When tetragonal HfGeAs in No. 129 is calculated with RPA on RPBE's orbitals, for r2SCAN's lowest face, the RPA surface energy is 1.12 J/m2. When monoclinic CdAu4Ge2S7 in No. 9 is calculated with the study of doping limits (r2SCAN, against HSE06's band edges), the n-type Fermi-level limit below EC is 1.103 eV. When orthorhombic Sr5Ge2N6 in No. 19 is calculated with r²SCAN, the K0 is 71 GPa. When tetragonal PrZnSbO in No. 129 is calculated with HSE (remark: 4f levels left out), the calculated lowest direct bandgap is 0.78 eV. We ran r²SCAN on the (11-1) facet of monoclinic Cu2Ga2Se3S in No. 5 and found that its E_surf is 0.44 J/m2. When trigonal Rb2NbF6 in No. 164 is calculated with r²SCAN, the V/N is 16.8 Å3/atom. As measured, it has a volume of 17.03 Å³/atom (293 K, diffraction). When Ba2ZnGe2OS6 in P-421m is calculated with r²SCAN, the net magnetic moment μ is 0.00 Bohr magnetons per atom. We ran r2SCAN+rVV10 on the (0001) facet of hexagonal LaGaBi2 in No. 191 and found that its E_surf is 0.84 J/m2. We ran an optimally tuned hybrid (PBE-based) on rhombohedral Sc6WO12 in No. 148 and found that its tuned short-range Fock exchange fraction α is 26.5 % and its Wannier spread Ω of the orbital used for tuning is 1.10 Å². When monoclinic CaZn2Se3 in No. 9 is calculated with a fit to the RPA's screening (on r2SCAN's bands), the inverse screening length μ is 1.19 Å⁻¹. When monoclinic Sc16Co24Ir7As in No. 12 is calculated with r²SCAN, the heat of formation is -0.49 eV per atom. We ran r²SCAN on trigonal Rh2In3 in No. 164 and found that its calculated band gap is 0.00 eV. We ran the study of adsorption in the RPA (on RPBE's orbitals and structures) on the (0001) facet of ζ-Ta4C3 in No. 166 (sites: 2) and found that its ΔE_RPA(top − best non-top site) for CO is 0.17 eV. We ran r2SCAN0 on Ba11Sr4ScO16 in I4/mmm and found that its calculated band gap is 0.00 eV. We ran GGA-PBEsol on β-Nb2N and found that its shear modulus G is 140 GPa and its Young's modulus of elasticity is 360 GPa. When Sb on Cd's site in CdBeSe2 in Pna21 is calculated with the study of a defect in HSE06 (with r2SCAN's lattice and size correction), the EC − ED (HSE06) is 0.94 eV, the defect acceptor charge transition level (CTL) relative to EV from the HSE06 hybrid functional is 2.03 eV and the ionisation energy of the defect's deepest level with respect to the nearer band edge (HSE06) is 0.94 eV. When hexagonal Rh6Sn4B in No. 194 is calculated with RPBE (remark: −1.59 eV on another face), the energy of adsorption of CO (GGA-RPBE) is -1.793 eV. We ran r2SCAN+rVV10 on rhombohedral PbBi2Po2S2 in No. 166 and found that its K0 is 38 GPa. When tetragonal LiNiNbO4 in No. 95 is calculated with r2SCAN+U, the largest local moment is 1.68 Bohr magnetons, the saturation magnetization is 0.00 T and the energy of the lowest non-ferromagnetic order relative to the ferromagnetic state is -2 meV per magnetic atom. We ran r²SCAN on the (010) facet of monoclinic BaSnO2 in No. 14 and found that its E_surf is 0.25 J/m2. We ran r²SCAN on the (201) facet of tetragonal La2Rh2Au in No. 127 (slab: large) and found that its E_ads(O) from r2SCAN is -1.585 eV, its ΔE_ads(OOH) at the r²SCAN level is 1.57 eV and its r²SCAN adsorption energy difference ΔE_O − ΔE_OOH is -3.16 eV. We ran r2SCAN+rVV10 on tetragonal La2YTe4 in No. 122 and found that its net magnetic moment μ is 0.00 Bohr magnetons per atom. We ran r²SCAN on rhombohedral Zr2Ir3In2 in No. 166 and found that its shear modulus G is 55 GPa and its Young's modulus of elasticity is 149 GPa. We ran HSE on Cu2ZnSiTe3S in Cm and found that its heat of formation is -0.38 eV per atom.